Calculations on the random-alloy phase of Ti0.103Zr0.897S2 (P-3m1) with r2SCAN+rVV10 yield a mixing energy of 7.0 meV/atom, an interaction parameter of 0.229 eV per shared site, a density of 3.71 g/cm³ and a volume above Vegard's law of 0.1 %. With HSE06, we obtain for potassium pentafluoroaluminate (101) (P4/mmm) (top layer KF, then 2 F, from the bulk band edges) an electron affinity of -0.39 eV. With r²SCAN, we obtain for Co2Pt (100) (C2/m) (top layer CoPt, then 2 Co) an outer atoms move out from slab middle (Pt) of -0.01 Å and an outer atoms move out from slab middle (Co) of -0.18 Å. With r²SCAN, we obtain for a vacancy of O next to interstitial H in monoclinic ZrO2 (P21/c) a binding energy (positive if they attract) (v_O(+2) + H_i(+1) → v_O–H_i(+3)) of -0.19 eV, a binding energy (positive if they attract) (v_O(0) + H_i(-1) → v_O–H_i(-1)) of 0.88 eV and a binding energy (positive if they attract) (v_O(-1) + H_i(-1) → v_O–H_i(-2)) of 0.72 eV. Calculations on a missing Ta atom (v(Ta)) in Cu6TaNbSe8 (F-43m) with r2SCAN with HSE06 band edges (remark: further charges may be stable) yield a unpaired electrons (charge +1) of 0.00, a unpaired electrons (charge 0) of 1, a unpaired electrons (charge -1) of 2 and a unpaired electrons (charge -2) of 3. Calculations on melilite-type Sr2MnSi2O7 (100) (top layer O, then Sr, from the bulk band edges) with HSE06 yield an electron affinity of 1.94 eV. Calculations on a N–F defect pair (N(O)–F(O)) in alpha-tin monoxide with HSE06 yield a net spin moment (charge 0) of 0 μB. Calculations on a Ta–Sr defect pair (Ta(Hf)–Sr(Hf)) in HZO (Pc) (atomically ordered alloy) with HSE06 yield a transition level above valence band (-1/-2) of 5.01 eV, a transition level below conduction band (-1/-2) of 0.58 eV, a transition level above valence band (-2/-3) of 5.28 eV and a transition level below conduction band (-2/-3) of 0.30 eV. With HSE06, we obtain for the H interstitial (H(i)) in Zn2AlO2N (Cmc2_1) a transition level above valence band (+1/0) of 3.26 eV and a transition level below conduction band (+1/0) of 0.05 eV. Calculations on a Ni dopant on a Sc site (Ni(Sc)) in pyrochlore scandium disilicate (Fd-3m) (optimal growth conditions for forming the defect) with r2SCAN with HSE06 band edges yield a formation energy with Fermi level at valence band top (charge +1) of 1.08 eV, a formation energy with Fermi level at valence band top (charge 0) of 1.39 eV, a formation energy with Fermi level at valence band top (charge -1) of 2.74 eV, a formation energy with Fermi level at valence band top (charge -2) of 7.38 eV and a formation energy with Fermi level at valence band top (charge -3) of 13.07 eV. With HSE06, we obtain for the (001) surface of BaMoOF4 (Pbcm) (ending in F over BaMoF2, from the bulk band edges) an electron affinity of 4.03 eV. With r²SCAN, we obtain for perovskite SrIrO3 (100) (top layer half a layer of Ir2O2, then Sr, 2 O, 2 O, Sr and Ir2O2) a work function of 3.86 eV. In experiments on SrIrO3 (orthorhombic perovskite, Pnma), the work function is 5.3 eV (film, XPS secondary electron cut-off).